formula & space group & system & method & remark & result & measured \\
\hline
intermetallic SrScZn4 & Pmmm, No. 47 & - & HSE06 & - & bulk modulus B 47 GPa & - \\
MgSnN2 & I41/amd & - & WC & doubtful: it includes the strain energy of another functional's geometry & ΔHf -0.38 eV/atom & - \\
barium gold gallium germanide BaAu2GaGe & I-4m2, No. 119 & - & r2SCAN & - & V/N 23.2 Å3/atom & - \\
indium lead antimonide InPbSb2 & R-3m, No. 166 & - & OFR2 & - & D(E) averaged from about 0.2 eV below to about 0.2 eV above EF 0.569 states/eV per atom; average Fermi velocity 8.767 10⁵ m/s & - \\
lanthanum zinc phosphide LaZn2P2 & I4/mmm, No. 139 & - & PBEsol & - & V/N 18.0 Å3/atom & - \\
Na2SnTeO6 & R3, No. 146 & uniaxial [0001] strain of +2% & PBEsol & - & static dielectric constant 8.3 & - \\
Na2CdGeS4 & I-42m & - & r2SCAN & - & C33 112.8 GPa; C44 7.34 GPa; max. Γ phonon freq. (computed cell) 392.0 1/cm; Poisson's ratio (Voigt–Reuss–Hill average) 0.328; longitudinal sound velocity vl (polycrystalline) 3.830 km/s; transverse elastic wave velocity in the polycrystal 1.938 km/s & - \\
magnesium indium telluride MgIn2Te4 & P-42m, No. 111 & - & PBEsol & - & frequency of the lowest Γ-point optical mode (negative values denote imaginary frequencies) 39.44 1/cm & - \\
Cd6SSe5 & P3m1, No. 156 & - & r2SCAN & - & V/N 28.3 Å3/atom & - \\
Zr3V3C2N4 & P3m1, No. 156 & - & r2SCAN & - & ΔHf -1.23 eV/atom & - \\
cesium nickel fluoride Cs2NiF5 & P4/mmm, No. 123 & uniaxial [001] strain of -3.6% & r2SCAN & - & max. Γ phonon freq. (computed cell) 569.9 1/cm; largest local spin magnetic moment μ_spin 0.824 Bohr magnetons; strain energy 5.973 meV per atom; uniaxial stress (tension positive) -2.639 GPa & - \\
cesium lanthanum bismuth sulfide Cs2LaBiS4 & P2/m, No. 10 & - & r2SCAN & - & CBM effective mass 0.41 m_0 & - \\
intermetallic ScAu4Zn3 & P4/mmm, No. 123 & - & r2SCAN & - & V/N 16.6 Å3/atom & - \\
aluminum phosphide AlP & P4_2/mnm, No. 136 & biaxially strained by -3% in the (100) plane & r2SCAN & - & V/N 20.8 Å3/atom & - \\
zirconium hafnium niobium selenide Zr2HfNbSe8 & C2/m, No. 12 & biaxially strained by +2% in the (100) plane & rVV10 & - & D(E) averaged from about 0.4 eV below to about 0.4 eV above EF 0.387 states/eV per atom; strain energy 4.971 meV per atom; average in-plane normal stress (+ tensile, − compressive) 1.530 GPa & - \\
chalcopyrite BeGeN2 & - & biaxially strained by +0.8% in the (001) plane & HSE06+BSE & - & RI at 589 nm (incl. excitons) 2.335 & - \\
Si4Ge3Sn & R3m & - & HSE12 & - & V/N 22.6 Å3/atom & - \\
Ga4BP4Sb & R3m, No. 160 & at 12 gigapascals & r2SCAN+SOC & - & D(E) averaged from about 0.2 eV below to about 0.2 eV above EF 0.107 states/eV per atom & - \\
black orthorhombic CsPbI3 & - & - & DD-RSH-CAM & - & calculated minimum vertical band gap 3.871 eV & - \\
CdLuAsS & R3m, No. 160 & - & AM05 & - & CBM effective mass 0.20 m_0 & - \\
intermetallic TiAuZnAl & Pmmm, No. 47 & - & LDA & - & frequency of the lowest Γ-point optical mode (negative values denote imaginary frequencies) 109.3 1/cm & - \\
sodium copper aluminum oxide NaCuAl2O4 & R-3m, No. 166 & 2:2 superlattice & HSE06 & - & calculated VBM–CBM gap 2.86 eV & - \\
intermetallic BaAu & P6_3/mmc, No. 194 & - & r2SCAN & - & V/N 34.8 Å3/atom & BaAu (Pnma): volume 32.83 Å³/atom (diffraction) \\
intermetallic MgY2Cu & P4/mmm, No. 123 & - & LAK & - & V/N 25.2 Å3/atom & - \\
rubidium silver magnesium antimonide Rb3AgMg4Sb4 & I4mm, No. 107 & - & r2SCAN & doubtful: the cell and its end members may not have kept one structure & E_mix (ref. RbMgSb and AgMgSb, both P4/nmm) 29.32 meV per atom & - \\
titanium tin carbide TiSn3C4 & P3m1, No. 156 & - & TM & - & directional harmonic mean hole mass ⟨1/mh*⟩⁻¹ 0.447 m_0 & - \\
tantalum vanadium gallium carbide TaV3Ga2C2 & P3m1, No. 156 & - & MACE-MPA-0 (machine-learned potential) & without LO-TO splitting & highest Γ-point phonon frequency 552 1/cm & - \\
NbOBr2 & C2, No. 5 & - & LDA & - & V/N 21.8 Å3/atom & - \\
AcScTeO6 & P312, No. 149 & uniaxial [0001] strain of -2% & PBEsol & - & V/N 14.5 Å3/atom & - \\
CsAuZnTe2 & Cmme & - & HSE06 & - & calculated minimum vertical band gap 2.736 eV; directional harmonic mean hole mass ⟨1/mh*⟩⁻¹ 0.565 m_0; Hill shear modulus 5.16 GPa; aggregate Young's modulus Y (VRH) 13.95 GPa; Poisson's ratio (Voigt–Reuss–Hill average) 0.351; longitudinal sound velocity vl (polycrystalline) 1.933 km/s & - \\
chromium iridium telluride CrIrTe & Cmcm, No. 63 & under +3.6% shear between [010] and [001] & HSE06+D3(BJ) & - & D(E) averaged from about 0.2 eV below to about 0.2 eV above EF 0.228 states/eV per atom; strain energy 4.371 meV per atom; shear stress 2.145 GPa & - \\
Pb3Sn3Se2Te4 & C2/m, No. 12 & biaxially strained by +1.5% in the (010) plane & LDA & - & calculated minimum vertical band gap 0.225 eV & - \\